First-principles data

* rock-salt rubidium hydride (Fm-3m): HSE06 calculated smallest direct gap 3.90 eV; vs lab value: band gap 4.91 eV (powder, optical transmission)